According to DFT (PBEsol), cotunnite-type BaH<sub>2</sub> has a lowest q = 0 optical phonon frequency ν<sub>opt</sub> (minus sign if imaginary) of 62.37 cm⁻¹, a mean clamped-ion dielectric constant of 4.598 and a polarization-averaged long-wavelength refractive index of 2.144.

At the rVV10 level, α-BeCl2 [Ibam] (+2% biaxial strain in the (100) plane, other dimensions held) shows a lowest q = 0 optical phonon frequency ν<sub>opt</sub> (minus sign if imaginary) of 73.25 cm⁻¹.

At the DFT (PBEsol) level, hexagonal La<sub>2</sub>O<sub>3</sub> [P-3m1] ((0001) biaxial strain, ε<sub>∥</sub> = +2.25%, ε<sub>⊥</sub> = 0) shows a lowest q = 0 optical phonon frequency ν<sub>opt</sub> (minus sign if imaginary) of 98.09 cm⁻¹, a mean clamped-ion dielectric constant of 4.842, a polarization-averaged long-wavelength refractive index of 2.200 and an extraordinary minus ordinary refractive index of -0.004. Experiment gives unstrained La2O3 (P-3m1) an electronic permittivity of 4 (from refractive index squared) and a refractive index of 1.89 (at 2000 nm).

According to DFT (PBE), TiSnO<sub>4</sub> [Cmmm] (remark: doubtful) has a lowest q = 0 optical phonon frequency ν<sub>opt</sub> (minus sign if imaginary) of -127.1 cm⁻¹.

At the DFT (PBEsol) level, 2H-SiC (+2.4% uniaxial deformation along [1-100], cell otherwise fixed) shows a lowest q = 0 optical phonon frequency ν<sub>opt</sub> (minus sign if imaginary) of 252.0 cm⁻¹ and a mean clamped-ion dielectric constant of 7.222. In the lab, unstrained SiC (P63mc) shows an electronic permittivity of 6.84 (along c, long-wavelength limit of Cauchy fit to measured indices).

According to PET-OMat-S (machine-learned potential), Sb<sub>2</sub>S<sub>2</sub>Te [I4/mmm] has a lowest q = 0 optical phonon frequency ν<sub>opt</sub> (minus sign if imaginary) of -72.57 cm⁻¹.

At the r2SCAN meta-GGA level, MgTiO<sub>3</sub> [R3m] shows a lowest q = 0 optical phonon frequency ν<sub>opt</sub> (minus sign if imaginary) of -92.80 cm⁻¹.

At the MACE-MPA-0 (machine-learned potential) level, OsFe<sub>5</sub>Pt<sub>2</sub> [Cmmm] shows a lowest q = 0 optical phonon frequency ν<sub>opt</sub> (minus sign if imaginary) of 72.74 cm⁻¹.

At the r2SCAN meta-GGA level, PbSnSSe [Pmm2] shows a lowest q = 0 optical phonon frequency ν<sub>opt</sub> (minus sign if imaginary) of -27.86 cm⁻¹.

At the DFT (PBEsol) level, KCd4P3 [R-3m] (-3% biaxial strain in the (0001) plane) shows a lowest q = 0 optical phonon frequency ν<sub>opt</sub> (minus sign if imaginary) of 45.41 cm⁻¹.

According to MACE-MPA-0 (machine-learned potential), Hg<sub>2</sub>SSe [P3m1] ((0001) biaxial strain, ε = +1.2%) has a lowest q = 0 optical phonon frequency ν<sub>opt</sub> (minus sign if imaginary) of 24.14 cm⁻¹.

At the GFN1-xTB (tight binding) level, SnSi<sub>5</sub> [Imm2] (P = 1 GPa) shows a lowest q = 0 optical phonon frequency ν<sub>opt</sub> (minus sign if imaginary) of 70.73 cm⁻¹.